Formula  Symmetry  System  Method  Remark  Result  lab value
Ga2NiZr6(11-21) slab  P-62m  -  the study of adsorption in HSE06+D4 (starting from r²SCAN's structures)  on one of two sides that nearly tie  energy of adsorption of nitrogen from D4-corrected HSE06 -3.33 eV  -
LaIr2  Fd-3m  -  r²SCAN  -  volume per atom 19.0 Å3/atom  volume = 18.92 Å³/atom (diffraction)
rock-salt CaSe  Fm-3m  (100) surface  DD-RSH-CAM, as a correction to r²SCAN+rVV10  -  E_vac − E_CBM (DD-RSH-CAM) 1.90 eV; DD-RSH-CAM ionization potential of the most stable surface 5.50 eV  CaSe (Fm-3m): electron affinity = 2.32 eV (temperature dependence of conductivity and thermionic emission)
inverse perovskite InSc3N(100) slab  -  -  r²SCAN  on the Sc2N side of (100), next to Sc  energy barrier for N2 dissociation from the molecularly adsorbed state (r²SCAN) 2.09 eV; EFS(N2 dissociation, adjacent fragments, r²SCAN) -3.81 eV  -